Calculated properties

YTOS (Y2Ti2O5S2) (I4/mmm, tetragonal), 300 K / r2SCAN meta-GGA / lattice thermal conductivity within one 100 nm grain (a): 6.7 W/(m K) / lattice thermal conductivity within one 100 nm grain (b): 6.7 W/(m K) / lattice thermal conductivity within one 100 nm grain (c): 2.0 W/(m K)
Ge5Si11 (P1) / r2SCAN meta-GGA (remark: signs depend on the cell's orientation) / piezoelectric stress coefficient (e11): 0.00 C/m² / piezoelectric stress coefficient (e12): 0.00 C/m² / piezoelectric stress coefficient (e13): 0.00 C/m² / piezoelectric stress coefficient (e14): 0.00 C/m² / piezoelectric stress coefficient (e15): 0.00 C/m² / piezoelectric stress coefficient (e16): 0.00 C/m²
Ruddlesden-Popper Ba4Zr3S10 (I4/mmm, tetragonal) / r2SCAN and r2SCAN+rVV10 / highest polar longitudinal frequency: 432 cm-1
Cu2ZnSnTe3Se (Cm, monoclinic) / r2SCAN+rVV10 (remark: without LO-TO splitting) / highest zone-center phonon frequency: 208 cm-1
TiV3O8 (Cc, monoclinic) / r2SCAN+U and HSE06 (remark: signs depend on the cell's orientation) / piezoelectric stress coefficient (e11): 0.25 C/m² / piezoelectric stress coefficient (e12): 0.25 C/m² / piezoelectric stress coefficient (e13): 0.03 C/m² / piezoelectric stress coefficient (e15): 0.18 C/m² / piezoelectric stress coefficient (e24): -0.03 C/m² / piezoelectric stress coefficient (e26): -0.07 C/m²
Cd2V2O7 (C2/m) / r2SCAN meta-GGA / energy above hull: 0.0 meV/atom / cohesive energy: 5.02 eV/atom / density: 4.71 g/cm³
SnP2Se3S3 (R3, rhombohedral) / r2SCAN and r2SCAN+rVV10 (remark: signs depend on the cell's orientation) / ions' part of the Pockels coefficient (r33): -0.17 pm/V / ions' part of the Pockels coefficient (r22): 0.02 pm/V / ions' part of the Pockels coefficient (r11): 0.39 pm/V / ions' part of the Pockels coefficient (r13): 0.58 pm/V / ions' part of the Pockels coefficient (r51): 0.48 pm/V / ions' part of the Pockels coefficient (r41): 0.12 pm/V
HgZn3S4 (Pmn21, orthorhombic), p-type carriers / HSE06 with spin–orbit coupling / Seebeck coefficient at 600 K (doping 1e+18 per cm³): 640 μV/K / Seebeck coefficient at 600 K (doping 1e+19 per cm³): 443 μV/K / Seebeck coefficient at 600 K (doping 1e+20 per cm³): 257 μV/K / Seebeck coefficient at 600 K (doping 1e+21 per cm³): 111 μV/K
KSbCl6 (C2/c, monoclinic) / r2SCAN+rVV10 / mean on site force constant (K): 27 N/m / mean on site force constant (Sb): 330 N/m / mean on site force constant (Cl): 84 N/m
Ni4GeSi3 (P21/m), at 300 K / r2SCAN meta-GGA / frequency below which heat is carried (50%): 73 cm-1 / frequency below which heat is carried (90%): 147 cm-1
Hf3Ni3As4 (I-43d, cubic), 300 K / r2SCAN meta-GGA / lattice thermal conductivity: 3.0 W/(m K) / isotopically pure lattice thermal conductivity: 3.1 W/(m K) / lattice thermal conductivity in 100 nm grains: 1.9 W/(m K) / lattice thermal diffusivity: 1.2 mm²/s / isochoric heat capacity: 2.46 MJ/(m³ K) / heat capacity weighted anharmonic linewidth percent of frequency: 1.2
AgCuF6 (R-3), at 300 K / r2SCAN meta-GGA / lattice thermal conductivity: 9.3 W/(m K) / isotopically pure lattice thermal conductivity: 9.3 W/(m K) / lattice thermal conductivity in 100 nm grains: 6.6 W/(m K) / lattice thermal diffusivity: 3.3 mm²/s / isochoric heat capacity: 2.80 MJ/(m³ K) / heat capacity weighted anharmonic linewidth percent of frequency: 1.9
Cs2AgVS4 (Fddd, orthorhombic) / r2SCAN+rVV10 / volume: 30.3 Å³/atom; vs experiment: volume 30.87 Å³/atom (diffraction)
BaAl2Te2Se2 (Cccm), at 600 K / r2SCAN+rVV10 / median speed (heat carriers along the best direction): 1.3 km/s / median lifetime (heat carriers along the best direction): 3.7 ps
ScRhIrSi2 (I-4m2, tetragonal) / PBEsol with spin–orbit coupling / plasma energy: 4.4 eV / root mean square Fermi speed: 0.51 ×10⁶ m/s / states of both spins at Fermi level: 0.43 per eV per atom / electron phonon coupling lambda: 0.32 / transport electron phonon coupling: 0.35 / phonon energy below which half of the transport coupling lies: 18 meV
Mg14CoMnO16 (P4/mmm, tetragonal), 300 K / r2SCAN+U / cubic forces at classical thermal displacements percent of harmonic: 13 / four phonon percent of heat carrying phonons scattering: 5
CdSnSbAs (I212121, orthorhombic) / r2SCAN+rVV10 / mean on site force constant (Cd): 82 N/m / mean on site force constant (Sn): 146 N/m / mean on site force constant (Sb): 133 N/m / mean on site force constant (As): 130 N/m
Sr2HfSnO6 (P21/c, monoclinic), 600 K / r2SCAN meta-GGA / lattice thermal conductivity (a): 2.6 W/(m K) / lattice thermal conductivity (b): 2.6 W/(m K) / lattice thermal conductivity (c): 2.6 W/(m K)
Ca2P2Se6 (P21/c, monoclinic), 300 K / r2SCAN meta-GGA / frequency below which heat is carried in 100 nm grains (50%): 35 cm-1 / frequency below which heat is carried in 100 nm grains (90%): 110 cm-1
K2CoO2 (P21/c, monoclinic) / r2SCAN+U / isochoric specific heat at 298 K: 0.647 J/(g K)
LiGe (I41/a, tetragonal) / r2SCAN with spin–orbit coupling (remark: The undoped crystal's own electrons and holes change the coefficient by 10 μV/K or more up to 10²⁰ per cm³ at 300 K, up to 10²⁰ at 600 K and up to 10²⁰ at 900 K, and the second set's often at heavier doping and lower temperature too. Those values, of which some even have their sign reversed, hang on the overlap, and on giving electrons and holes the same relaxation time. r2SCAN can close a real gap. HSE06 gives these bands no gap) / undoped conductivity over relaxation time (300 K): 28 ×10¹⁸ per Ω m s / undoped conductivity over relaxation time (600 K): 32 ×10¹⁸ per Ω m s / undoped conductivity over relaxation time (900 K): 39 ×10¹⁸ per Ω m s
InAlP2 (I-42d, tetragonal) / r2SCAN meta-GGA / strongest Raman line: 312 cm-1 / strongest Raman line percent of area: 49 / strongest Raman line efficiency: 970 ×10⁻⁹ per cm per sr / total Raman efficiency: 2000 ×10⁻⁹ per cm per sr / mean electronic permittivity: 8.36
InAlSb2 (P-4m2, tetragonal) / r2SCAN+rVV10 and r2SCAN / hole Frohlich coupling: 0.127 / hole polaron binding: 3.3 meV / hole polaron mass: 0.28 m_e / mean longitudinal polar phonon: 26 meV
AgIrS2 (P21/m, monoclinic), n-type carriers / HSE06 with spin–orbit coupling / Seebeck coefficient at 600 K (doping 1e+18 per cm³): -622 μV/K / Seebeck coefficient at 600 K (doping 1e+19 per cm³): -424 μV/K / Seebeck coefficient at 600 K (doping 1e+20 per cm³): -233 μV/K / Seebeck coefficient at 600 K (doping 1e+21 per cm³): -87 μV/K